Calculated properties

We ran rev-vdW-DF2 on titanium monotelluride (P-6m2, #187) and found that its calculated electronic band gap is 0.00 eV.

When NaSbTe₂ (R-3m, #166) is calculated with DFT-HSE06, the calculated electronic band gap is 1.13 eV. In the lab, NaSbTe2 (alloy, Fm-3m) shows a band gap of 0.47 eV.

When LiBaP (P-6m2, #187) is calculated with DFT-HSE06, the calculated electronic band gap is 1.37 eV.

When ThPa₄Co₅Sn₅ (I-4, #82) is calculated with DFT-r2SCAN, the calculated electronic band gap is 0.00 eV.

When CsBi2ClF6 (Amm2) is calculated with DFT-HSE06, the calculated electronic band gap is 5.87 eV.

We ran DFT-HSE06 on Cs4(N3)3Br (P42/mmc) and found that its calculated electronic band gap is 5.16 eV.

When Ti₂SnO₅ (P2₁/c, #14) is calculated with DFT-HSE06, the calculated electronic band gap is 2.84 eV.

We ran r2SCAN+rVV10 on Ba₂ZnBr₂Cl₄ (I4/mmm, #139) and found that its calculated electronic band gap is 3.66 eV.